Simulation summary

CV2 [P-3m1], +3.6% shear deformation between [0001] and [1-100] | LDA | density of states within about 0.2 eV of the Fermi level: 0.537 states/eV per atom | mean Fermi velocity: 2.554 10⁵ m/s | energy relative to the unstrained cell: -0.956 meV/atom | shear stress: -0.663 GPa
Zr2SSeTe2 [P3m1], at 1.5 gigapascals | HSE06+D3(BJ) | density of states within about 0.2 eV of the Fermi level: 0.138 states/eV per atom
ε-triiron nitride | WC | density of states within about 0.2 eV of the Fermi level: 0.806 states/eV per atom | spin polarisation near the Fermi level: -44.09 % | largest spin moment on one atom: 2.034 μB [measured: ordered moment 2 μB (powder, for Fe, SQUID magnetometry)]
In4AlPSb4 [R3m], on the lattice of Ga4AlPSb4 | PBEsol | density of states within about 0.2 eV of the Fermi level: 0.030 states/eV per atom